Calculated properties

Task: estimate the DFT (PBEsol) result for AgMo (Cmmm, orthorhombic) (under uniaxial strain of +3% in the [100] direction).
Answer: distance from silver to the furthest atom in its first coordination sphere 3.453 Å

Q: What does PET-MAD-S 1.6 (machine-learned potential) give for TaVRe (Imma) (+2% uniaxial strain along [001], other dimensions held)?
A: The E_strained − E_unstrained is 7.209 meV/atom and the uniaxial stress σ (positive in tension) is 7.337 GPa.

Task: estimate the MACE-MPA-0 (machine-learned potential) result for SnTiCa2O6 (P4/mmm, tetragonal).
Answer: lowest q = 0 optical phonon frequency ν_opt (minus sign if imaginary) -156.9 cm^-1

Q: What does DFT (PBEsol) give for Al3As2Sb (Imm2, orthorhombic) (remark: doubtful)?
A: The total (electronic + ionic) dielectric constant is 12.4.

Q: What does DFT (r2SCAN) give for GeTe (germanium monotelluride) (Pnma, orthorhombic) (remark: doubtful: it includes the strain energy of another functional's geometry)?
A: The energy relative to the R3m phase is 23.45 meV/atom.

Task: estimate the rev-vdW-DF2 result for H2Mg2SiO5 (Imm2, orthorhombic) ((001) biaxial strain, ε = +1%).
Answer: computed electronic band gap 4.27 eV

Task: estimate the DFT-LDA result for 3C-SiC (F-43m).
Answer: energy relative to the P3m1 phase -804.2 meV/atom

Q: What does PBE+D3(BJ) give for W2NbTaS8 (Pmm2, orthorhombic) ((010) biaxial strain, ε = +4.5%) (remark: doubtful)?
A: The DOS within ~0.4 eV of E_F is 0.398 states/eV per atom.

Q: What does PET-OMat-S (machine-learned potential) give for Bi2ScNaAs2 (Pmm2, orthorhombic)?
A: The shear modulus (VRH average) is 14.44 GPa, the polycrystalline Young's modulus (Hill) is 37.92 GPa, the Voigt-Reuss-Hill Poisson ratio ν_VRH is 0.313, the longitudinal wave speed c_L in a polycrystal is 2.809 km s⁻¹, the aggregate shear-wave velocity V_S is 1.465 km s⁻¹ and the θ_D from the mean sound velocity is 164.4 K.

Task: estimate the DFT (PBEsol) result for rock-salt VN (Fm-3m).
Answer: DOS within ~0.2 eV of E_F 0.832 states/eV per atom

Task: estimate the SevenNet-0 (machine-learned potential) result for CuAu-ordered GaP0.5As0.5 (remark: without LO-TO splitting).
Answer: maximum zone-center phonon frequency (no LO-TO splitting) 315 cm^-1

Task: estimate the DFT-LDA result for NiCoWMn (Fmmm, orthorhombic) ((001) biaxial strain, ε = +1.5%).
Answer: density of states at the Fermi level 1.314 states/eV per atom, E_strained − E_unstrained 9.006 meV/atom and mean in-plane stress σ_∥ (positive = tensile) 8.645 GPa

Q: What does SCAN give for Lu2Si2O7 (lutetium pyrosilicate) (C2/m, monoclinic) ((001) biaxial strain, ε = +2%)?
A: The computed electronic band gap is 5.02 eV.
As measured, unstrained Lu2Si2O7 (C2/m) has an optical gap of 7.15 eV (10 K, exciton peak in synchrotron VUV luminescence excitation).

Task: estimate the DFT (PBE) result for CoAsP (P21, monoclinic) ((001) biaxial strain, ε = -1.2%).
Answer: unit-cell edge length a 5.682 Å, unit-cell parameter b 5.667 Å, cell length c 5.825 Å, volumetric mass density 6.418 g cm⁻³, mean NN distance 2.258 Å and shortest P–neighbor distance in the first coordination shell 2.229 Å

Task: estimate the PET-MAD-S 1.6 (machine-learned potential) result for Si3Ge2Sn (P3m1, trigonal) ((0001) biaxial strain, ε = +1%) (remark: without LO-TO splitting).
Answer: maximum zone-center phonon frequency (no LO-TO splitting) 468 cm^-1

Q: What does DFT (PBE) give for PbSnO3 (lead metastannate) (Amm2, orthorhombic) (under uniaxial strain of -3% in the [001] direction) (remark: doubtful)?
A: The computed electronic band gap is 1.16 eV.
In the lab, unstrained PbSnO3 (Fd-3m) shows a band gap of 2.8 eV (powder, UV-vis diffuse reflectance).

Task: estimate the HSE06@PBE result for InGa2Al3P6 (Pm) (+1% biaxial strain in the (010) plane).
Answer: computed direct gap E_g,dir 2.140 eV

Task: estimate the DFT (PBE) result for MoNbAs4 (Cm, monoclinic).
Answer: average volume per atom 17.8 A^3/atom

Q: What does DFT (PBE) give for Ni2CoMn (Pmmm, orthorhombic)?
A: The average volume per atom is 11.2 A^3/atom.

Q: What does TPSS give for ZnSnTe2 (R-3m, rhombohedral)?
A: The DOS within ~0.2 eV of E_F is 0.293 states/eV per atom and the mean Fermi velocity ⟨v_F⟩ is 6.827 10⁵ m/s.

Task: estimate the DFT (PBE) result for ordered Sc0.5Al0.5N (P3m1, trigonal) (external pressure of 8 GPa).
Answer: unit-cell edge length a 3.303 Å, cell length c 5.080 Å, volumetric mass density 3.458 g cm⁻³, mean NN distance 1.926 Å, shortest Sc–neighbor distance in the first coordination shell 2.004 Å and distance from scandium to the furthest atom in its first coordination sphere 2.134 Å

Task: estimate the DFT (PBEsol) result for TiGe (P4/nmm).
Answer: average volume per atom 15.9 A^3/atom

Task: estimate the PW91 result for TiAlCN (P4/mmm, tetragonal).
Answer: DOS within ~0.2 eV of E_F 0.061 states/eV per atom

Q: What does DFT (r2SCAN) give for a sheet of Zr2SSe3?
A: The mean NN distance is 2.630 Å, the separation of the outermost nuclei along the surface normal is 3.161 Å, the unit-cell edge length a is 6.546 Å, the unit-cell parameter b is 7.562 Å and the mean distance between the zirconium site and the 6 closest atoms is 2.666 Å.